| formula | symmetry | case | measured | functional | remark | result |
|---|---|---|---|---|---|---|
| Cu2As | Fm-3m | - | Cu2As (P4/nmm): volume = 14.21 Å³/atom (diffraction) | PBEsol | - | volume per atom 14.8 A^3/atom |
| HfNb2Si2C5 | R3m | - | - | r²SCAN | - | formation energy per atom -0.06 eV atom⁻¹ |
| wurtzite-kesterite Ag2ZnSiS4 | - | -1.5% (010) biaxial strain | - | LDA | - | volume per atom 19.4 A^3/atom |
| Mg3Sc3Au2 | P-62m | - | - | HSE06 | - | formation energy per atom -0.47 eV atom⁻¹ |
| BaPdCuGa | R3m | - | - | r²SCAN | without LO-TO splitting | ω_max(Γ) 202 cm⁻¹ |
| Ta2Si3C4Ge | R3m | at 6 GPa | - | PET-OMat-S (machine-learned potential) | - | volume per atom 13.3 A^3/atom |
| Ta2O5 (tantala) | Cmmm | [001]–[100] shear strain: +1.5% | - | r²SCAN | without LO-TO splitting | ω_max(Γ) 859 cm⁻¹ |
| AlGaSb2O8 | P2 | -1% biaxial strain in the (001) plane | - | DD-r2SCANH | - | theoretical VBM–CBM gap 5.02 eV |
| Ca2TaN3 | C2/c | - | - | HSEsol | - | theoretical Eg (direct) 2.748 eV; reciprocal of the direction-averaged inverse hole effective mass 0.526 m0; G_Hill 59.25 GPa; VRH-averaged elastic modulus E 155.0 GPa; Voigt-Reuss-Hill Poisson ratio ν_VRH 0.308; isotropic aggregate VP 6.173 km s⁻¹ |
| SrCu4As2 | R-3m | - | - | rev-vdW-DF2 | - | formation energy per atom -0.36 eV atom⁻¹ |
| Mo2RuNi | Pmmm | - | - | PBEsol | - | incompressibility 281 GPa |
| TaTi2Mo5 | I4/mmm | - | - | r²SCAN | - | volume per atom 15.9 A^3/atom |